Simulation summary

Crystal  Symmetry  measured  Functional  Remark  Result
Gd3Co2P5  I4/mmm  -  r2SCAN  -  formation energy -1.16 eV per atom
cation-first junction between Ga2AsSb and underlying Ga2In2As3Sb held at +2.5% strain  -  -  VASP (PBE)  positive if it keeps its carrier in the second material  valence band offset -0.151 eV; conduction band offset 0.166 eV
ZrNbSn  I4/mmm  -  r2SCAN  -  density 7.89 g/cm³; cohesive energy 5.59 eV/atom; states at Fermi level 0.502 per eV per atom
Ca2SbI  R-3m  -  r2SCAN+rVV10  -  net magnetic moment 0.00 μB per atom
Pd overlayer on Ni/Rh(111) held at 100 °C  -  -  VASP (RPBE)  -  d-band centre -1.94 eV; lowest exchange energy with the second layer 0.54 eV; M-CO stretch of atop CO 388 cm⁻¹; CO coverage 0.23 ML
WC/HfO2 (2.2 nm)/SiO2 (0.75 nm) with 1 C and 2 N in the oxygen plane  -  -  PBEsol rigid separation  -  work of separation 7.96 J/m²
AgAl5S8  F-43m  -  r2SCAN+rVV10  -  calculated band gap 1.93 eV
MoRuSi  Pnma  -  r2SCAN  -  volume 13.9 Å³ per atom
RhSbO4  I41md  -  r2SCAN+rVV10  -  formation energy -1.36 eV per atom
SmPdAl  Pnma  -  r2SCAN  4f moments left out  net magnetic moment 0.00 μB per atom
MgRh2Ge  Fm-3m  -  r2SCAN  -  net magnetic moment 0.00 μB per atom
BaZn2Cl6  P-31m  -  r2SCAN+rVV10  -  volume 26.0 Å³ per atom
ScSn2  I41/amd  -  r2SCAN  -  density 6.64 g/cm³; energy above competing phases -10 meV/atom; cohesive energy 3.99 eV/atom; states at Fermi level 0.47 per eV per atom
sphalerite ZnTe(110)  -  ionisation energy = 5.76 eV ((110) face); ZnTe (F-43m): electron affinity = 3.5 eV (approximate value)  DD-RSH-CAM, with the vacuum from r2SCAN  -  ionisation energy by DD-RSH-CAM 5.88 eV; electron affinity by DD-RSH-CAM 3.26 eV
WB4  P63/mmc  -  r2SCAN  -  density 9.13 g/cm³; energy above competing phases 8 meV/atom; cohesive energy 6.79 eV/atom; states at Fermi level 0.09 per eV per atom
NbO2Br  Pbcm  -  r2SCAN+D4  -  calculated band gap 1.94 eV
UPt  Cmcm  -  r2SCAN  -  formation energy -0.84 eV per atom
SnMo6S8  P2/m  -  r2SCAN  the magnetic order is undecided  largest atomic moment 0.22 μB; magnetisation 0.00 T; size of the spin polarisation at Fermi level 5 %; lead of parallel spins over the best other order 0.0 meV per magnetic atom
ScAlO3  R3m  ScAlO3 (perovskite, Pnma): density = 4.28 g/cm³  r2SCAN  -  density 3.84 g/cm³; energy above competing phases 49 meV/atom; cohesive energy 6.76 eV/atom
ThTeO4  Pbcn  -  r2SCAN+D4  -  volume 13.8 Å³ per atom
3C-AlGa3N4 voltage-blocking layer 40 µm thick with a dopant concentration of 2·10¹⁵ cm⁻³  -  -  PBEsol  -  energy above the binaries 11.9 meV per atom
ScMg2  P4/nmm  -  r2SCAN  -  volume 23.2 Å³ per atom
InAs with 47% GaAs, doped with 10^18.55 cm⁻³ Be, grown at 750 °C with anion share 0.7  -  -  HSE (33% exact exchange) defect and phase energies with PBEsol corrections in mass action  -  supersaturation -0.128 eV
CuThON  R3m  -  r2SCAN+rVV10  -  volume 17.4 Å³ per atom